DFT results

formula & space group & case & theory & remark & theoretical band gap [eV] & experiment \\
\hline
cubic Sc4C3 & I-43d & - & LDA & - & 0.29 & - \\
monoclinic Sn3HfSSe7 & Cm & - & r²SCANh & - & 0.66 & - \\
tetragonal Os2Ni9As & P4/mmm & - & r2SCAN & - & 0.00 & - \\
cubic CoRu2Sb & Fm-3m & - & optB88-vdW+SOC & - & 0.00 & - \\
triclinic ZnSnGePAs & P1 & (001)-plane biaxial strain: +1% & HSE06 & - & 0.50 & - \\
TiCu2 & Cmcm & +0.75% uniaxial strain along [001] & HSE06 & - & 0.00 & - \\
monoclinic Pb2Sn2HgS5 & Cm & (001) plane strained biaxially by +1.5%, remaining dimensions unchanged & HSEsol & - & 0.96 & - \\
orthorhombic ScNaSnS4 & Imma & using the ScAgSnS4 cell parameters & PBEsol & - & 0.48 & - \\
rhombohedral ScAl3BN5 & R3m & - & HSE06 & - & 4.00 & - \\
orthorhombic ordered Mg0.25Cd0.75O & Cmmm & ordered Immm structure & r2SCAN & - & 0.51 & - \\
ilmenite lithium niobate & - & - & HSE06 & - & 5.62 & LiNbO3 (R3c): optical gap 3.85 eV (optical absorption) \\
monoclinic Sn5CdTe6 & C2/m & ε_[010] = +3%, uniaxial & PBEsol & - & 0.00 & - \\
monoclinic PtTa2Te6 & C2/m & under 0.5 GPa & HSE06+D3(BJ) & - & 0.00 & - \\
trigonal Li9Mg2CoO3 & P-3m1 & - & HSE06 & - & 0.00 & - \\
tetragonal GdMn2Si2 & I4/mmm & (001)-plane biaxial strain: +1.6% & r2SCAN & - & 0.00 & - \\
tetragonal K2CdCl2Br2 & I4/mmm & - & TASK & - & 4.36 & - \\
orthorhombic cobalt metagermanate (CoGeO3) & Cmcm & using the MnGeO3 cell parameters & HSE06 & - & 3.04 & - \\
monoclinic HfRe2S3Se2Te & Cm & (001) plane strained biaxially by -2.4%, remaining dimensions unchanged & PBE0 & doubtful: the step to a band edge, which was taken from another method's bands, may not hold here & 1.68 & - \\
triclinic C6H11NO5 & P1 & - & DD-PBE0 & - & 8.98 & - \\
Ni5In3 & Cmmm & -1.6% biaxial strain in the (010) plane & r2SCAN & - & 0.00 & - \\
orthorhombic Cd3STe2 & Imm2 & (001)-plane biaxial strain: -2% & LDA & - & 0.40 & - \\
tetragonal UPdSb2 & P4/nmm & - & HSE06 & - & 0.00 & - \\
trigonal SnPtS3Te & P3m1 & ε_[11-20] = -0.8%, uniaxial & vdW-DF3-opt1 & - & 0.00 & - \\
hexagonal Sn2ZnN & P63/mmc & - & r2SCAN & - & 0.00 & - \\
tetragonal Cs2TlCl5 & I4mm & - & HLE16 & - & 2.82 & - \\
Cu2ZnSnS4 & I-4 & at 8 GPa & r²SCAN0 & - & 2.61 & - \\
orthorhombic potassium peroxide (KO) & Cmce & uniaxial [100] strain of +1.5%, laterally clamped & B1WC & - & 3.78 & - \\
Pt2Al3 & P-3m1 & +1% uniaxial strain along [11-20] & HSE12s & - & 0.00 & - \\
orthorhombic Mg3Zn2Se2Te3 & Imm2 & - & HSE06 & - & 2.61 & - \\
tetragonal Ru4Ir5 & I4/mmm & - & HSE06 & - & 0.00 & - \\
monoclinic Cs2Mg2KTlTe4 & Cm & [100], [010] shear strain component = +3% & revPBE0 & - & 3.11 & - \\
orthorhombic ordered Mg0.25Hg0.75Se & Fmm2 & - & evGW0@r²SCAN & - & 0.57 & - \\